## tetragonal Sr5Ge3 (I4/mcm)
DFT (PBE) results
magnetic moment: 0.00 μB per atom

## cubic Zr2C (Fd-3m)
DFT (PBE) results
V/N: 17.4 Å3/atom

## tetragonal Sr2FeN2 (I4/mmm)
DFT (PBE) results
max. atomic moment: 1.62 μB
net magnetization: 0.24 T
modulus of the electron spin polarization P(E_F): 66 %
FM stabilisation energy against the most favourable competing order: 19 meV per magnetic atom

## monoclinic RbAgCuF6 (C2/c)
r²SCAN+rVV10 results
crystallographic density D_x: 4.62 g cm⁻³
cohesive energy: 3.43 eV atom⁻¹

## Rb2Pt3Se4 (R-3m)
r²SCAN+rVV10 results
magnetic moment: 0.00 μB per atom

## rhombohedral UZr2TaN4 (R3m)
DFT (r2SCAN) results
V/N: 12.2 Å3/atom

## orthorhombic CsMnFeS3 (C222_1)
r²SCAN+rVV10 results
max. atomic moment: 3.55 μB
net magnetization: 0.00 T
FM stabilisation energy against the most favourable competing order: -581 meV per magnetic atom

## monoclinic AcTaO4 (C2/c)
DFT (PBEsol) results
constant-volume pressure rise per kelvin at room temperature from DFT-PBEsol: 3.77 MPa/K

## monoclinic vanadium pentoxide (V2O5) (P2_1/m)
hybrid DFT (HSE06) results
theoretical E_g (direct): 3.79 eV
lab value: V2O5 (Pmmn): smallest direct gap = 2.3 eV (powder, diffuse reflectance)

## triclinic FeThI5Cl (P1)
r²SCAN+U results
E_f: -1.15 eV atom⁻¹

## monoclinic Hf2IrGe (P2_1/m)
DFT (PBE) results
E_f: -0.79 eV atom⁻¹

## rhombohedral Ni2BrCl3 (R-3m)
r²SCAN+U results
magnetic moment: 0.67 μB per atom

## monoclinic KPbVO4 (P2_1), spin-restricted
DFT (r2SCAN) results
V/N: 17.7 Å3/atom

## rhombohedral BaCrF4 (R-3)
r²SCAN+U results
crystallographic density D_x: 4.18 g cm⁻³

## Cu3Si (Fm-3m)
DFT (r2SCAN) results
V/N: 11.7 Å3/atom

## trigonal AgYSe2 (P-3m1)
r²SCAN+rVV10 results
crystallographic density D_x: 6.21 g cm⁻³
energy above the lowest-energy combination of other phases: 22 meV/atom
cohesive energy: 4.64 eV atom⁻¹
lab value: AgYSe2 (orthorhombic, AgErSe2 type, P212121): density = 5.79 g/cm³ (X-ray density)

## tetragonal NdSbTe (P4/nmm)
PBEsol with the coupling to phonons results
linear specific heat coefficient: 2.32 mJ/(mol K²)

## orthorhombic Na3Al4Si2 (Imm2), spin-restricted
DFT (r2SCAN) results
V/N: 20.7 Å3/atom

## tetragonal Mn2NiGe (P4/mmm)
DFT (r2SCAN) results
crystallographic density D_x: 7.66 g cm⁻³
cohesive energy: 3.97 eV atom⁻¹
Fermi-level density of states: 0.572 per eV per atom

## CsGaCl4 (I41/amd)
DFT (PBE) results
E_f: -1.56 eV atom⁻¹

## orthorhombic Sr3YFe4O12 (Amm2)
r²SCAN+U results
V/N: 12.1 Å3/atom

## EuCuZnP2 (P3m1)
DFT (r2SCAN) results
max. atomic moment: 6.59 μB
net magnetization: 0.82 T
modulus of the electron spin polarization P(E_F): 56 %
FM stabilisation energy against the most favourable competing order: 0.0 meV per magnetic atom

## monoclinic sodium antimonite (NaSbO2) (C2/c)
hybrid DFT (HSE06) results
magnetic moment: 0.00 μB per atom

## orthorhombic Li2Ag2SiTe4 (Ccce)
DFT (r2SCAN) results
magnetic moment: 0.00 μB per atom

## KLuHgTe3 (Cmcm)
DFT (r2SCAN) results
crystallographic density D_x: 6.47 g cm⁻³
energy above the lowest-energy combination of other phases: 35 meV/atom
cohesive energy: 3.16 eV atom⁻¹

## rhombohedral Sr2SbI (R3m)
r²SCAN+rVV10 results
magnetic moment: 0.00 μB per atom

## NaPF6 (R-3)
hybrid DFT (HSE06) results
theoretical E_g (direct): 10.21 eV

## NbNiB (Pnma)
DFT (PBE) results
V/N: 11.1 Å3/atom
lab value: NbNiB (Cmcm): volume = 11.41 Å³/atom (diffraction)

## orthorhombic ScPtCu (Cmcm)
DFT (PBEsol) results
magnetic moment: 0.00 μB per atom

## monoclinic zirconium dichloride (ZrCl2) (C2/m)
r²SCAN+D4 results
crystallographic density D_x: 3.99 g cm⁻³
energy above the lowest-energy combination of other phases: 126 meV/atom
Fermi-level density of states: 0.06 per eV per atom

## trigonal Ti3Pt3CuSb2 (P3m1)
DFT (r2SCAN) results
remark: the magnetic order is undecided
max. atomic moment: 0.56 μB
net magnetization: 0.06 T
modulus of the electron spin polarization P(E_F): 39 %
FM stabilisation energy against the most favourable competing order: 0.0 meV per magnetic atom

## hexagonal SrAgP (P6_3/mmc)
DD-RSH-CAM with spin-orbit coupling results
theoretical minimum direct energy gap less the fundamental gap with the dielectric-dependent range-separated hybrid DD-RSH-CAM: 0.00 eV